compound & symmetry & case & theory & remark & result & experiment \\
\hline
Hf2TiSe6 & - & sheet, +2% uniaxial strain in its plane, at right angles to a shortest lattice vector, other dimensions held & GGA-PBE & - & electron affinity 5.18 eV & - \\
ordered NbAs$_{0.5}$P$_{1.5}$ & Cm & -0.75% strain applied along the [001] axis & GGA-PBE & - & volume 16.6 Å³ per atom & - \\
Zr$_{2}$SnSr$_{3}$O$_{9}$ & Cmmm & P = 12 GPa & r2SCAN+rVV10 & - & mean electron mass 0.83 electron masses & - \\
InAlO3 & R32 & - & GGA-PBEsol & doubtful & hole mass (harmonic mean over directions) 1.727 m_e & - \\
rhombohedral CsGeCl3 & R3m & +1.5% uniaxial strain along [1-100] & SevenNet-l3i5 (machine-learned potential) & - & energy relative to the unstrained cell 0.334 meV/atom; uniaxial stress, positive in tension 0.205 GPa & - \\
TlI & - & sheet, +2% biaxial strain in its plane & GGA-PBE & without LO-TO splitting & top optical phonon 87 cm⁻¹ & - \\
TiSi$_{5}$N$_{8}$ & I$\bar{4}$ & - & GFN1-xTB (tight binding) & - & mean electron mass 3.92 electron masses & - \\
Ga3AlSbAs3 & Cm & - & r²SCAN & doubtful: it includes the strain energy of another functional's geometry & energy of formation -0.40 eV per atom & - \\
FeRuV$_{2}$ & P4/mmm & biaxial ε$_{∥}$ = +1.6%, (100) plane & GGA-PBE & - & density of states within about 0.2 eV of the Fermi level 1.155 states/eV per atom; spin polarisation near the Fermi level 41.44 %; largest spin moment on one atom 1.440 μB & - \\
WHfO$_{5}$ & Cm & - & GGA-PBEsol & - & energy of formation -2.70 eV per atom & - \\
zinc-blende CdTe & - & - & rSCAN & - & volume 35.0 Å³ per atom & volume = 34.01 Å³/atom (diffraction) \\
InGaS2 & R3m & - & PBEsol+D3(BJ) & - & volume 22.3 Å³ per atom & - \\
ordered Ta$_{0.5}$Nb$_{0.5}$C & P$\bar{6}$m2 & P = 20 GPa & PET-OMAD-S (machine-learned potential) & - & lowest optical phonon at the zone centre (negative if imaginary) 183.5 cm⁻¹ & - \\
TaScCa2O6 & P4/mmm, #123 & - & LDA & - & hole mass (harmonic mean over directions) 0.701 m_e & - \\
V$_{3}$AlKO$_{8}$ & Cm & - & PBE+U & - & energy of formation -2.60 eV per atom & - \\
NbWMo2Se8 & Imm2 & -1.5% biaxial strain in the (010) plane & PBE+D3(BJ) & doubtful & density of states within about 0.4 eV of the Fermi level 0.277 states/eV per atom & - \\